First-principles data

Sn2ZnMgO6 (R3), -0.75% isotropic strain within the (0001) plane by PBEsol → volume 11.3 Å³/atom
BiSb3S2Te4 (R3m), +1.2% isotropic strain within the (001) plane by PET-OMat-S+D3(BJ) (machine-learned potential) → volume 29.9 Å³/atom
ordered Ta0.2Nb0.8N (Amm2), -0.8% isotropic strain within the (001) plane by r2SCAN → volume 10.7 Å³/atom
Mg7Li (P-6m2) by r2SCAN → volume 22.1 Å³/atom
PtZrS4 (C2/m) by optB88-vdW → volume 21.0 Å³/atom
TiAl2BaO6 (R32) by rigid-ion Morse (force field) → volume 11.2 Å³/atom
GaCuK2H6 (Fm-3m), pressurized to 3 GPa by PBE+D3(BJ) → volume 10.2 Å³/atom
MoSi7C8 (R3m) by PBE → volume 10.8 Å³/atom
WMoSe4 (P-3m1), +3% biaxial strain in the (0001) plane by GFN1-xTB (tight binding) → volume 20.3 Å³/atom
ZrGe3O8 (P-4m2) by PBE → volume 11.8 Å³/atom
Ge4SnSiN8 (R3m), +0.5% isotropic strain within the (0001) plane by r2SCAN → volume 10.2 Å³/atom
Pt3S2Se4 (P3m1), +0.5% isotropic strain within the (0001) plane by r²SCAN+D3(BJ)-ATM (remark: doubtful: it relaxed to a cell whose proportions differ from the given one's by over 8%) → volume 20.6 Å³/atom
OsSb2 (Pnnm) by PBEsol → volume 21.3 Å³/atom; vs experiment: volume 20.95 Å³/atom (diffraction)
Hg5S2Se2Te (R3m) by RPBE → volume 32.3 Å³/atom
ZrSe2 (P-3m1), -1% [1-100] uniaxial strain by MACE-MPA-0+D3(BJ) (machine-learned potential) → volume 24.4 Å³/atom
CrLaNaO4 (P4/nmm) by PBE+U → volume 13.1 Å³/atom